Formula	Space group	System	lab value	Functional	Calculated band gap [eV]
MnVP2	P-3m1	-	-	PBE	0.0
Sc3InAl2N6	P3m1	-	-	HSEsol	1.6
ordered Sn0.2Ge0.8S0.2Te0.8	R3m	-	-	MS2	0.6
InGa5As3Sb3	Cm	[100], [010] shear strain component = +4.5%	-	PBEsol	0.0
KAuBrI	R3m	under an applied pressure of 1.5 GPa	-	HSEsol	1.1
ScTaSe2Te2	P3m1	in the unit cell of ScTaS2Te2	-	LDA	0.0
Zn4As2Se	P-6m2	-	-	revTPSS	0.0
Sn2BiTaO6	Amm2	-	-	HSE06@PBE	3.3
ordered MoS0.75Te1.25	Pm	biaxially strained by +3% in the (001) plane	-	LDA	0.2
ordered WTe1.5S0.5	-	2D form, isotropic in-plane strain of -1.5%	-	PBEsol	1.3
Hf3Nb5N8	Fmm2	ε_biax = +3% in the (001) plane, all other strains zero	-	PBE	0.0
C54 titanium disilicide	-	biaxially strained by +1.5% in the (001) plane	unstrained TiSi2 (Fddd): band gap 0 eV (a metal, no gap)	PBE	0.0
CdZnSSe	Cm	+3% biaxial strain in the (010) plane	Cd0.5Zn0.5S0.5Se0.5 (wurtzite, P63mc): band gap 2.43 eV (film, 300 K, optical transmission)	HSE06@PBE	1.5
δ2-molybdenum mononitride	-	under uniaxial strain of +2% in the [1-100] direction	unstrained MoN (P63mc): band gap 0 eV (a metal, no gap)	rSCAN	0.0
W12TaMo	P-1	-	-	PBE+rVV10L	0.0
ordered ScGa0.5Al0.5O3	P-6m2	-	-	HSE03	4.7